At the PBEsol level, InSe (I4/mmm) (under biaxial strain of -3% in the (110) plane, other dimensions fixed) shows a calculated energy band gap of 0.00 eV. In experiments on unstrained InSe (phase not stated), the band gap is 1.2 eV. At the r2SCAN level, brownmillerite Sr2In2O5 (Ima2) (-1.5% uniaxial strain along [010]) shows a volume per atom of 15.6 Å3/atom. Measurements on unstrained Sr2In2O5 (Ima2) find a volume of 15.46 Å³/atom (diffraction). At the rev-vdW-DF2 level, InNbS3 (P2_1/m) shows a mean density of states in a window of roughly ±0.2 eV centred on E_F of 0.205 states/eV per atom. At the PBEsol level, Y2Pd3ZnSi4 (P-4m2) (ε_biax = +2% in the (001) plane) shows a volume per atom of 17.0 Å3/atom. At the r²SCAN-L level, ZrTaAu8 (Cmmm) shows a calculated energy band gap of 0.00 eV. According to WC, TaFe6Al (P4/mmm) has a calculated energy band gap of 0.00 eV. According to HSE06, NaHSe (P2_1/m) has a volume per atom of 19.7 Å3/atom. At the r²SCAN0 level, In3GaAl4SbAs7 (Pm) (+1.2% biaxial strain in the (100) plane) shows a calculated energy band gap of 1.67 eV. At the MACE-MPA-0 (machine-learned potential) level, BaBi2 (P2_1/m) shows a bulk modulus B_0 of 31 GPa. At the r2SCAN level, Ag2AlGaSe4 (I-4) (ε_biax = -1.6% in the (001) plane) shows a directionally averaged hole effective mass (harmonic mean) of 0.377 m_0, an elastic strain energy of 2.227 meV/atom and a direction-averaged in-plane stress σ_ip (positive for tension) of -0.904 GPa. At the HSE06 level, Au4SeS (R-3m) shows a mean density of states in a window of roughly ±0.4 eV centred on E_F of 0.421 states/eV per atom. At the PET-OMat-S (machine-learned potential) level, Ba2Bi2O5 (Ima2) (-4.5% biaxial strain in the (001) plane) shows an elastic strain energy of 32.89 meV/atom and a direction-averaged in-plane stress σ_ip (positive for tension) of -6.084 GPa. According to PBEsol, Cs2InSb (P2_1/m) has a calculated energy band gap of 0.26 eV. According to HSE06, MgTaPd6 (P4/mmm) has a volume per atom of 15.2 Å3/atom. According to LDA, ZrTiSe4 (P2/m) (ε_biax = -3% in the (001) plane) has a volume per atom of 20.8 Å3/atom. In the lab, unstrained ZrTiSe4 (P2/m) shows a volume of 23.13 Å³/atom (diffraction). According to AK13, CsCrTe2 (R3m) (remark: doubtful) has a directionally averaged hole effective mass (harmonic mean) of 1.040 m_0.